| Formula | Space group | System | Theory | Remark | Result | experiment |
|---|---|---|---|---|---|---|
| Tl6SiGeF14 | Cmmm | - | HSE06@PBE | - | computed band gap 4.66 eV | - |
| Fe$_{4}$O$_{8}$Sr$_{2}$Y | Cmmm, no. 65 | - | DFT (r2SCAN) | - | largest spin moment on one atom 3.850 μB | - |
| AuLiO | Fddd, no. 70 | at 15 gigapascals | PET-MAD-S 1.6 (machine-learned potential) | - | volume 11.1 Å³ per atom | - |
| IrRh2Al3 | C2/m | -1.2% biaxial strain in the (001) plane | DFT (PBEsol) | doubtful | energy relative to the unstrained cell 5.354 meV/atom | - |
| theta-Al$_{2}$O$_{3}$ | - | uniaxial strain ε = +0.5% along [010] | PET-OMAD-S (machine-learned potential) | without LO-TO splitting | highest zone-center phonon 809 cm⁻¹ | unstrained Al2O3 (corundum, R-3c): highest zone-centre phonon 751 cm⁻¹ (ceramic, Raman backscattering) |
| B$_{4}$CoMn$_{3}$ | Pm, no. 6 | - | DFT (r2SCAN) | - | computed band gap 0.00 eV | - |
| AgCu$_{2}$In | F$\bar{4}$3m, no. 216 | - | DFT (PBE) | - | density of states within about 0.2 eV of the Fermi level 0.277 states/eV per atom; mean Fermi velocity 12.62 10⁵ m/s | - |
| CGe$_{3}$Si$_{2}$ | Cm, no. 8 | +1.5% [001]/[010] shear strain | DFT (PBEsol) | - | computed band gap 0.00 eV | - |
| SeTeV | - | nanosheet, constrained to the MoSeTe lattice | MACE-MPA-0 (machine-learned potential) | - | lowest optical phonon at the zone centre (negative if imaginary) 95.61 cm⁻¹ | - |
| Zr2Zn | I4/mmm | - | DFT (LDA) | - | density of states within about 0.2 eV of the Fermi level 1.097 states/eV per atom; mean Fermi velocity 3.342 10⁵ m/s | - |
| AsGa$_{2}$InSb$_{2}$ | I$\bar{4}$m2, no. 119 | +3% [001]/[110] shear strain | MACE-MPA-0 (machine-learned potential) | - | energy relative to the unstrained cell -1.639 meV/atom; shear stress -0.079 GPa | - |
| δ-NNb | - | - | DFT (PBE) | doubtful: it includes the strain energy of another functional's geometry | formation energy -0.99 eV per atom | NNb (hexagonal): formation enthalpy -55.9 kcal/mol (298 K) |
| La$_{8}$N$_{4}$S$_{3}$Se$_{3}$ | Pm, no. 6 | - | DFT (PBEsol) | - | electron effective mass 0.85 electron masses | - |
| InGa2BN4 | Cm | - | GFN1-xTB (tight binding) | - | volume 11.8 Å³ per atom | - |
| HfNiSi | F$\bar{4}$3m, no. 216 | - | DFT (PBEsol) | - | electron effective mass 0.60 electron masses | - |
| hexagonal close-packed Mg | - | -3.6% (11$\bar{2}$0) biaxial strain, out-of-plane dimension fixed | MACE-MPA-0 (machine-learned potential) | - | lowest optical phonon at the zone centre (negative if imaginary) 129.5 cm⁻¹ | - |